Computed values

Compound; Symmetry; System; experimental value; Functional; Remark; Result
MoPt4; I4/m; -; -; PET-OMat-S (machine-learned potential); -; bulk modulus 258 GPa
indium(II) telluride-II; -; -3% [111] uniaxial strain, lateral dimensions fixed; -; CHGNet 0.3.0 (machine-learned potential); -; lowest optical phonon at the zone centre (negative if imaginary) 20.56 cm⁻¹
Cs2K2ZnP2; R-3m; -; -; SOGGA; without LO-TO splitting; highest zone-center phonon frequency 412 cm-1
CuCdZnO3; P-3m1; -; -; PBEsol; -; net magnetic moment 0.17 μB/atom
HfNiCuIn; F-43m; -; -; BLYP; -; volume 16.4 Å³/atom
Ta2ZnC; R-3m; -; -; r2SCAN; -; calculated band gap 0.00 eV
trilithium antimonide; Fm-3m; +3.6% shear, axes [110] and [001]; -; PBEsol; -; lowest optical phonon at the zone centre (negative if imaginary) 159.9 cm⁻¹
Na2ScAsS4; P2/m; -; -; MACE-MPA-0 (machine-learned potential); -; lowest optical phonon at the zone centre (negative if imaginary) -82.18 cm⁻¹
SnPtS2Se2; P-3m1; -; -; rev-vdW-DF2; -; volume 22.4 Å³/atom
Ag3PS4; P-43m; +1.5% biaxial strain in the (111) plane; unstrained Ag3PS4 (Pmn21): volume = 21.32 Å³/atom (diffraction); PET-MAD-S 1.6 (machine-learned potential); -; volume 22.2 Å³/atom
HfTiAgCu; P4mm; -; -; HSE06; -; calculated band gap 0.00 eV
ZnInF6; R-3; +1.8% shear strain between [0001] and [1-100]; -; PET-MAD-S 1.6 (machine-learned potential); -; "energy relative to the unstrained cell 0.553 meV/atom; shear stress 0.718 GPa"
Ag2Au2SeS; Pm; -; -; HSE06; -; volume 26.0 Å³/atom
Ga2NAs; R3m; -; -; LDA; -; density of states within about 0.2 eV of the Fermi level 0.133 states/eV per atom
MnAg8; I4/mmm; -; -; LDA; "not the ground state; doubtful: it includes the strain energy of another functional's geometry"; formation energy 0.17 eV/atom
In3Ga2As4Sb; R3m; -; -; PET-OMAD-S (machine-learned potential); -; "shear modulus (Hill average) 8.88 GPa; Young's modulus (Hill average) 25.19 GPa; elastic constant C11 81.08 GPa; elastic constant C12 37.58 GPa; elastic constant C13 31.41 GPa; elastic constant C33 104.5 GPa"
KFeF6; R-3m; -; -; B3LYP; -; net magnetic moment 0.38 μB/atom
In7As3Sb4; R3m; -; -; PET-MAD-S 1.6+D3(BJ) (machine-learned potential); -; volume 31.5 Å³/atom
Cu3Au-type Ni3In; -; +2.4% [001] uniaxial strain, lateral dimensions fixed; -; PBEsol; -; "density of states within about 0.2 eV of the Fermi level 1.054 states/eV per atom; mean Fermi velocity 2.261 10⁵ m/s; spin polarisation near the Fermi level -48.15 %; largest spin moment on one atom 0.258 μB; energy relative to the unstrained cell 5.043 meV/atom; uniaxial stress, positive in tension 5.239 GPa"
BaSrPd2Ag; C2; -; -; PET-OMAD-S (machine-learned potential); -; "highest zone-centre vibration of the computed cell 161.4 cm⁻¹; energy of mixing from Sr2Pd2Ag and Ba2Pd2Ag in the Immm structure 8.430 meV/atom"
Ti4AlO2S; P-6m2; -; -; r2SCAN; -; "density 4.711 g/cm³; mean distance to the nearest neighbour 2.270 Å; lattice constant a 2.974 Å; lattice constant c 13.00 Å; mean distance from the O site to its 6 nearest neighbours 2.167 Å"
NbMoN; P31m; -; -; PBEsol; -; bulk modulus 294 GPa
ScRhAu2; P4/mmm; -3% uniaxial strain along [110]; -; mBEEF; -; "density of states within about 0.2 eV of the Fermi level 0.113 states/eV per atom; uniaxial stress, positive in tension -6.973 GPa"
AuCuF6; R-3; -; -; HSE06; doubtful; calculated band gap 0.56 eV